Computed values

Within r2SCAN+U+rVV10, CsI3V (space group P6_3/mmc, hexagonal) is found to have a maximum magnetic moment on an individual atom of 2.66 Bohr magnetons, a net magnetization of 0.00 T and a FM stabilisation energy against the most favourable competing order of -61 meV per magnetic atom. In experiments on it, the ordered moment is 1.64 μB (for V, neutron diffraction).

BEuNaO3 (space group C2/m, monoclinic) was studied in r²SCAN, where its maximum magnetic moment on an individual atom equals 6.78 Bohr magnetons, its net magnetization equals 1.13 T and its FM stabilisation energy against the most favourable competing order equals 1 meV per magnetic atom.

Within r²SCAN, Sr2La2Fe4O11 (space group P4/mmm) is found to have a maximum magnetic moment on an individual atom of 3.67 Bohr magnetons, a net magnetization of 0.00 T and a FM stabilisation energy against the most favourable competing order of -343 meV per magnetic atom.

Within r²SCAN, Ca3Ga2Ge4Ru6 (space group I4/mmm, tetragonal) is found to have a maximum magnetic moment on an individual atom of 0.66 Bohr magnetons, a net magnetization of 0.00 T, a Fermi-level spin polarization magnitude of 0.0 % and a FM stabilisation energy against the most favourable competing order of 0.0 meV per magnetic atom.

F2OTc (space group I4/mcm, tetragonal) was studied in r2SCAN+rVV10, where its maximum magnetic moment on an individual atom equals 1.26 Bohr magnetons, its net magnetization equals 0.00 T and its FM stabilisation energy against the most favourable competing order equals -182 meV per magnetic atom.

La3MnON4 (space group I4/mcm) was studied in GGA-PBE, where its maximum magnetic moment on an individual atom equals 1.11 Bohr magnetons, its net magnetization equals 0.00 T, its Fermi-level spin polarization magnitude equals 0.0 % and its FM stabilisation energy against the most favourable competing order equals -38.1 meV per magnetic atom.

Within r2SCAN+U, Cr2MgO4 (space group Fd-3m, cubic) is found to have a maximum magnetic moment on an individual atom of 2.44 Bohr magnetons, a net magnetization of 0.00 T and a FM stabilisation energy against the most favourable competing order of -26 meV per magnetic atom. When it is measured, the ordered moment is 2.63 μB (for Cr, 4.2 K).

AgO5Se2 (space group C2/c, monoclinic) was studied in PBE+D3, where its maximum magnetic moment on an individual atom equals 0.29 Bohr magnetons, its net magnetization equals 0.00 T and its FM stabilisation energy against the most favourable competing order equals -20 meV per magnetic atom.

Within r2SCAN+rVV10, Na2O6TcW (space group R3, rhombohedral) is found to have a maximum magnetic moment on an individual atom of 1.66 Bohr magnetons, a net magnetization of 0.00 T and a FM stabilisation energy against the most favourable competing order of -3 meV per magnetic atom.

Within r²SCAN, CoIrNi5 (space group Cm, monoclinic) is found to have a maximum magnetic moment on an individual atom of 2.06 Bohr magnetons, a net magnetization of 0.97 T, a Fermi-level spin polarization magnitude of 70 % and a FM stabilisation energy against the most favourable competing order of 43 meV per magnetic atom.

Within r2SCAN+U, Cr2O5V (space group Cmcm, orthorhombic) is found to have a maximum magnetic moment on an individual atom of 2.36 Bohr magnetons, a net magnetization of 0.94 T and a FM stabilisation energy against the most favourable competing order of 5 meV per magnetic atom.

Within r²SCAN, As2La2MnTe (space group Pmmn, orthorhombic) is found to have a maximum magnetic moment on an individual atom of 4.07 Bohr magnetons, a net magnetization of 0.00 T, a Fermi-level spin polarization magnitude of 0.0 % and a FM stabilisation energy against the most favourable competing order of -326 meV per magnetic atom.

Within r2SCAN+U, RbCrF6 (space group R-3) (remark: the magnetic order is undecided) is found to have a maximum magnetic moment on an individual atom of 0.87 Bohr magnetons, a net magnetization of 0.10 T and a FM stabilisation energy against the most favourable competing order of 0.0 meV per magnetic atom.

Within GGA-PBE, Ca2MnO6Sb (space group P2_1/c, monoclinic) is found to have a maximum magnetic moment on an individual atom of 3.09 Bohr magnetons, a net magnetization of 0.00 T, a Fermi-level spin polarization magnitude of 0.0 % and a FM stabilisation energy against the most favourable competing order of -14.3 meV per magnetic atom.

Within r²SCAN, CaF6Mn (space group R-3, rhombohedral) is found to have a maximum magnetic moment on an individual atom of 2.43 Bohr magnetons, a net magnetization of 0.32 T and a FM stabilisation energy against the most favourable competing order of 0.0 meV per magnetic atom.

CoLi2OS (space group Pmma, orthorhombic) was studied in r²SCAN, where its maximum magnetic moment on an individual atom equals 2.29 Bohr magnetons, its net magnetization equals 0.00 T and its FM stabilisation energy against the most favourable competing order equals -88 meV per magnetic atom.